- ZrVN2 (space group #25): PBEsol (remark: doubtful: it includes the strain energy of another functional's geometry) ΔEf -1.3 eV/atom
- CdHgS2 (space group Ima2): MACE-MPA-0+D3(BJ) (machine-learned potential) V/N 26 Å³ per atom
- GeSi7 (space group #160), under biaxial strain of -1.5% in the (0001) plane: LDA (remark: doubtful: the gap is so narrow that the bands may be inverted) effective mass of electrons 0.27 m0
- In2Al2S3Se (space group Pm), +0.75% biaxial strain in the (010) plane: HSE06@PBE computed electronic band gap 2.1 eV
- Ag2AuSn (space group #156), at 8 GPa: r2SCAN a 2.987 Å, unit cell dimension c 28.15 Å, density ρ 12.17 g/cm3, nearest-neighbor distance averaged over all atoms 2.864 Å, mean first-shell distance ⟨R⟩ for the Au site 2.927 Å
- WCu (space group #123), under biaxial strain of -3% in the (001) plane: PET-OMAD-S (machine-learned potential) V/N 13 Å³ per atom
- CaMgPt3O8 (space group #160): LDA effective mass of electrons 0.98 m0
- NaTiSSe (space group #25), biaxially strained by +3% in the (001) plane, cell otherwise fixed: HSE06 maximum local spin moment 0.967 μ_B
- vacancy-ordered double perovskite cesium hexachlorostannate, under biaxial strain of +2.4% in the (001) plane: r2SCANh computed minimum direct band gap 3.960 eV [observed: unstrained Cs2SnCl6 (vacancy-ordered double perovskite, Fm-3m): band gap = 3.9 eV]
- Li3Cd (space group #225): PBE+D4 elastic stiffness c44 20.73 GPa, polycrystalline Poisson's ratio ν (Hill average) 0.321
- Sc2NbVGa4Sb4 (space group #21): rSCAN (remark: doubtful: it includes the strain energy of another functional's geometry) ΔEf -0.3 eV/atom
- GaAlN2 (space group #26): PBE V/N 11 Å³ per atom
- Sc3Ga5BAl3N12 (space group #157), under biaxial strain of -1% in the (10-10) plane: r2SCAN ΔE vs. the undeformed cell 2.548 meV/atom, mean in-plane stress σ∥ (positive = tensile) -3.603 GPa
- O3-type sodium chromium disulfide, under biaxial strain of -1% in the (0001) plane: PBEsol V/N 17 Å³ per atom [observed: unstrained NaCrS2 (R-3m): volume = 17.67 Å³/atom (4 K, diffraction)]
- NbMo3S3Se2Te3 (space group #6), +1.5% [100] uniaxial strain: LDA (remark: doubtful) density of electronic states g(E) within roughly 0.4 eV on either side of the Fermi level 0.284 states/eV per atom
- CdZnGa4O8 (space group C2/m), -1% biaxial strain in the (001) plane: SevenNet-0 (machine-learned potential) V/N 11 Å³ per atom